| Compound | Space group | Case | measured | Functional | Remark | Result |
|---|---|---|---|---|---|---|
| Y2MnFePb2 | No. 115 | - | - | PBEsol | - | theoretical bandgap 0.0 eV |
| Pt2GeNi | Pmn21 | - | - | PBE | - | cell volume per atom 15 Å³ per atom |
| InAlO3 | R3m | - | - | PBE+D3(BJ) | - | formation enthalpy -2.3 eV atom⁻¹ |
| BaPbTi2O6 | No. 123 | - | - | r2SCAN | doubtful | orientationally averaged effective hole mass (harmonic average) 1.106 m_e |
| Sb2S | No. 64 | at 4 GPa | - | LAK | - | density of states within about 0.4 eV of the Fermi energy 0.427 states/eV per atom |
| MgCdSe2 | P3m1 | on the lattice of MgCdS2 | - | PBEsol | - | average electronic part of the relative permittivity 5.871; long-wavelength refractive index n_∞ averaged over polarisation directions 2.423 |
| TiPtSiP | No. 129 | on the lattice of ZrPtSiP | - | PBE | - | theoretical bandgap 0.0 eV |
| Ni3TeO6 | No. 146 | spins ferromagnetic | Ni3TeO6 (R3): band gap 2.6 eV (single crystal, optical transmittance) | HSE06 | - | theoretical bandgap 2.9 eV |
| Sc2TaNbO8 | No. 3 | +2.4% uniaxial strain along [100] | - | PBEsol | - | first-shell Ta bond distance (max.) 2.132 Å; average lateral strain -0.978 % |
| MnNi2Sb | No. 131 | - | - | PET-OMat-S (machine-learned potential) | not the ground state | formation enthalpy 0.0 eV atom⁻¹ |
| bcc Cu | - | - | Cu (Fm-3m): volume 11.83 Å³/atom (diffraction) | PET-MAD-S 1.6 (machine-learned potential) | - | cell volume per atom 11 Å³ per atom |
| ordered Ga0.5Al0.5N | No. 156 | - | - | PBEsol | - | static dielectric constant κ 9 |
| Ge4SSe7 | C2 | +1.5% biaxial strain in the (010) plane | - | PET-OMat-S+D3(BJ) (machine-learned potential) | doubtful: it relaxed to a cell whose proportions differ from the given one's by over 8% | cell volume per atom 26 Å³ per atom |
| BaEuHf2O6 | No. 123 | - | - | PBEsol | - | largest local magnetic moment (spin contribution) 6.660 μB |
| ZrWSi4 | No. 38 | - | - | PET-OMat-S (machine-learned potential) | without LO-TO splitting | top zone-centre optical mode 405 cm⁻¹ |
| Pb3Zr2TiO9 | No. 6 | - | - | HSE06 | - | theoretical bandgap 4.0 eV |